Calculated properties

crystal & symmetry & case & experiment & theory & remark & result \\
\hline
In₄PN₃ & P4̄3m & - & - & AM05 & - & heat of formation 0.03 eV atom⁻¹ \\
H₂TaNbO₆ & R3̄ & - & - & PBEsol & - & mean atomic volume 8.9 Å^3/atom \\
In₂AlP₂Sb & I4̄m2 & +1.5% biaxial strain in the (001) plane, other dimensions held & - & PET-MAD-S 1.6 (machine-learned potential) & without LO-TO splitting & highest-frequency Γ mode without LO–TO splitting 371 cm⁻¹ \\
Ti₃CoPd₂Ge₃ & Amm2 & -0.5% uniaxial strain along [100] & - & AM05 & - & theoretical band gap 0.00 eV \\
Co₂PtNiSi₄ & Pm & -1.5% biaxial strain in the (001) plane & - & PBEsol & - & a-axis length 5.081 Å; b lattice parameter 3.283 Å; c-axis length 5.847 Å; mass per unit volume 8.240 g/cm³; mean nearest-neighbor separation 2.272 Å; shortest bond length from Pt to its first coordination sphere 2.364 Å \\
InAl₂P₃ & Imm2 & - & - & PBE & - & bulk modulus 75 GPa \\
magnesium germanium nitride & P3m1 & -1.5% uniaxial strain along [0001] & MgGeN2 (Pna21): band gap 4.28 eV (film, optical transmittance) & PBEsol & - & theoretical band gap 0.20 eV \\
Li₂ScYS₄ & C2/m & on the lattice of Li2ScBiS4 & - & MS2 & - & hole effective mass (harmonic mean over directions) 0.993 m0 \\
lithium hydride & Fm3̄m & -1% biaxial strain in the (111) plane & unstrained LiH (Fm-3m): static permittivity 12.9 (298 K, 7Li isotope) & PBEsol & - & εs 13.6 \\
Na2CO3 & C2/m & +0.75% biaxial strain in the (001) plane & - & PET-OMat-S+D3(BJ) (machine-learned potential) & - & strain energy 0.458 meV per atom; mean in-plane normal stress in the tension-positive convention 0.867 GPa \\
ZrSiTe & P4/nmm & +1% biaxial strain in the (100) plane, other dimensions held & - & r²SCAN+rVV10 & - & minimum optical phonon frequency ω_min at the Γ point (imaginary modes negative) 69.95 cm⁻¹ \\
LiBaF3 & Pm-3m & - & static permittivity 11.71 (cubic) & PBE & - & εs 19.3 \\
Ta3Al & Pm-3n & - & Ta3Al (phase not stated): band gap 0 eV (metallic, no gap) & rVV10 & - & theoretical band gap 0.00 eV \\
Ni2TaSi & P4mm & - & - & PW91 & - & mean atomic volume 12.9 Å^3/atom \\
Ga₅Al₅C₆N₂ & P3m1 & +3.6% shear strain between [11-20] and [1-100] & - & PBEsol & - & mean nearest-neighbor separation 1.942 Å; shortest bond length from C to its first coordination sphere 1.889 Å; distance from C to its farthest first-shell neighbor 2.289 Å \\
InGaAs₂ & R3m & - & - & PET-OMAD-S+D3(BJ) (machine-learned potential) & - & mean atomic volume 24.7 Å^3/atom \\
GeSi₅ & P3m1 & +2% biaxial strain in the (0001) plane & - & HSE06@PBE & - & theoretical Eg^dir 0.989 eV \\
SnSSe & P3m1 & - & SnSSe (alloy, P-3m1): band gap 1.59 eV (nanostructure, diffuse reflectance) & r²SCANh & - & theoretical band gap 1.15 eV \\
CsPbBrCl₂ perovskite & P4/mmm & +2.25% uniaxial strain along [001], other dimensions held & - & PET-MAD-S 1.6 (machine-learned potential) & - & strain energy 2.775 meV per atom; tension-positive uniaxial stress 1.001 GPa \\
Rb₃NaV₂O₇ & C222₁ & - & - & PBE+U & - & total magnetic moment per atom 0.00 μB/atom \\
CoPdNi₂Ge₄ & Pm & - & - & r²SCAN+rVV10 & - & mean density of states in a window of roughly ±0.2 eV centred on EF 0.304 states/eV per atom \\
MgO & P63mc & - & MgO (rocksalt, Fm-3m): highest zone-centre phonon 396.5 cm⁻¹ (single crystal, 295 K, infrared reflectance) & PBE & without LO-TO splitting & highest-frequency Γ mode without LO–TO splitting 662 cm⁻¹ \\
CsCl-type CoSi & Pm-3m & - & CoSi (FeSi type, P213): density 6.506 g/cm³ & PBEsol & - & mass per unit volume 6.935 g/cm³; mean nearest-neighbor separation 2.383 Å; a-axis length 2.752 Å; min. NN distance for Co 2.383 Å \\
Mo₃VTe₈ & P6̄m2 & +3% biaxial strain in the (0001) plane & - & r²SCAN & - & total magnetic moment per atom 0.09 μB/atom \\
Mn₃WP₂As₂ & Pm & +1.2% biaxial strain in the (001) plane & - & PBEsol & - & distance from As to its farthest first-shell neighbor 2.780 Å; strain along the (001) plane normal -0.959 % \\
chromium mononitride & I4/mmm & +2.4% biaxial strain in the (100) plane & - & SCAN & - & total magnetic moment per atom 0.00 μB/atom \\
Ga₃Al & P4/mmm & - & - & PBE & - & mean density of states in a window of roughly ±0.2 eV centred on EF 0.383 states/eV per atom \\
Ba₃SrNb₂O₉ & P6₃/mmc & +1.5% uniaxial strain along [1-100] & unstrained Ba3SrNb2O9 (P63/mmc): a = 6.064, c = 15.38 Å (diffraction) & PBEsol & - & a-axis length 6.049 Å; c-axis length 15.79 Å; mass per unit volume 5.559 g/cm³; mean nearest-neighbor separation 2.152 Å; shortest bond length from O to its first coordination sphere 1.875 Å; distance from O to its farthest first-shell neighbor 2.162 Å \\
ZrTiN₂ & Cmmm & +1% biaxial strain in the (010) plane, other dimensions held & - & r²SCAN & - & mean nearest-neighbor separation 2.178 Å; shortest bond length from Ti to its first coordination sphere 2.123 Å; distance from Ti to its farthest first-shell neighbor 2.257 Å \\
Zr₂HfTaGe₄ & Pmmm & -0.5% biaxial strain in the (010) plane & - & PBE & - & mean density of states in a window of roughly ±0.2 eV centred on EF 0.458 states/eV per atom; strain energy 1.031 meV per atom; mean in-plane normal stress in the tension-positive convention -1.637 GPa \\
Li2NbBiO6 & R3 & -3% biaxial strain in the (0001) plane, other dimensions held & - & PBE0@PBE & - & theoretical Eg^dir 3.766 eV \\
B2 nickel monoaluminide & - & - & volume 11.96 Å³/atom (diffraction) & TPSS & - & mean atomic volume 11.8 Å^3/atom \\